Calculated properties

Compound  Symmetry  Case  lab value  Functional  Result
PbCuScS3  Cmcm  -  -  HSE06  calculated E_g^dir 2.36 eV
ThMn₆Sn₆  Immm  -  -  r2SCAN+rVV10  E_form -0.19 eV per atom
CoB  Pm3̄m  -  -  PBE  E_form -0.12 eV per atom
triclinic Mg₂B₂O₅  -  -  density = 2.92 g/cm³ (triclinic)  PBE0  calculated E_g^dir 7.99 eV; calculated density 2.91 g/cm³; energy above the lowest-energy combination of other phases -11 meV per atom
Nb2VO6  P42/mnm  -  -  r2SCAN+rVV10  net magnetization 0.00 μB/atom
Mg₇Mn  Im3̄m  -  -  r2SCAN  V/N 21.2 A^3/atom
ThMn2Si2  I4/mmm  -  -  r2SCAN  calculated bandgap energy 0.00 eV
K3Fe2Br2Cl7  C2/m  -  -  r2SCAN+U+rVV10  V/N 25.8 A^3/atom
α-P3N5  C2/c  -  P3N5 (α): density = 2.77 g/cm³  r2SCAN  calculated density 2.74 g/cm³; energy above the lowest-energy combination of other phases -158 meV per atom; cohesive energy per atom 4.68 eV per atom
NiFeOF₃  P2₁  -  -  r2SCAN+U  V/N 11.1 A^3/atom
NaGaH3  P21/c  -  -  r2SCAN  V/N 13.3 A^3/atom
Cs2CdCl4  Cmcm  -  Cs2CdCl4 (I4/mmm): formation enthalpy = -1326 kJ/mol (powder, 298.1 K, solution calorimetry)  PBE  E_form -1.67 eV per atom
BiN  P4/nmm  -  -  r2SCAN+rVV10  calculated offset of the lowest direct gap above the band gap E_g in a free-standing single layer 0.49 eV; depth of the highest occupied state below the vacuum level in an isolated layer 3.70 eV; vacuum level offset ΔE_vac between the two sides of an isolated layer 0.00 eV; calculated band gap shift of the free-standing single layer relative to the bulk 0.08 eV; net sheet magnetisation of a free-standing layer 0 μB per nm²
AlCrSbO₆  P3̄1c  -  -  PBE  net magnetization 0.22 μB/atom
CrRhO₃  R3c  -  -  r2SCAN+rVV10  E_form -1.71 eV per atom
VNiOs₂  Cmcm  -  -  r2SCAN  E_form -0.20 eV per atom
Cs2NaInH6  Fm-3m  -  -  r2SCANh  V/N 17.3 A^3/atom
Ti₃TaSn₂B₄  P6̄m2  -  -  PBE  calculated density 7.67 g/cm³; energy above the lowest-energy combination of other phases 51 meV per atom; cohesive energy per atom 6.24 eV per atom; total DOS at the Fermi energy 0.44 per eV per atom
LiCrVO₄F  P1̄  -  -  PBE+U  site magnetic moment (max.) 2.41 Bohr magnetons; volume magnetization μ_0M 0.00 T; energy advantage of parallel spin alignment over the best alternative arrangement -2 meV per magnetic atom
ThIrPtSi₂  P4/nmm  -  -  r2SCAN  calculated density 12.81 g/cm³; energy above the lowest-energy combination of other phases -29 meV per atom; cohesive energy per atom 6.82 eV per atom; total DOS at the Fermi energy 0.28 per eV per atom
Ca₂PdCuAs₂  P6̄m2  no spin  -  r2SCAN  E_form -0.98 eV per atom
FeS  P42/mmc  -  FeS (P-62c): ordered moment = 3.21 μB (for Fe)  r2SCAN  site magnetic moment (max.) 2.98 Bohr magnetons; volume magnetization μ_0M 0.00 T; energy advantage of parallel spin alignment over the best alternative arrangement -432.7 meV per magnetic atom
Sr₂NiIrO₆  C2/m  -  -  r2SCAN+U  site magnetic moment (max.) 1.69 Bohr magnetons; volume magnetization μ_0M 0.00 T; energy advantage of parallel spin alignment over the best alternative arrangement -12 meV per magnetic atom
Sr₄Be₃Si₅  P6̄m2  no spin  -  r2SCAN  calculated bandgap energy 0.00 eV